First-principles data

tungsten mononitride (P63mc, hexagonal); PET-OMat-S (machine-learned potential); cell volume per atom 10.2 A^3/atom; vs measured: WN (P-6m2): volume = 10.23 Å³/atom (diffraction)
indium oxide (R-3m, rhombohedral); PBE (remark: doubtful: it relaxed to a cell whose proportions differ from the given one's by over 8%); cell volume per atom 32.5 A^3/atom; vs measured: In2O3 (R-3c): volume = 12.61 Å³/atom (diffraction)
Ni (Fm-3m); LDA; cell volume per atom 10.1 A^3/atom; vs measured: volume = 10.94 Å³/atom (293 K, diffraction)
TaSbO5 (I4mm, tetragonal); LDA; cell volume per atom 18.3 A^3/atom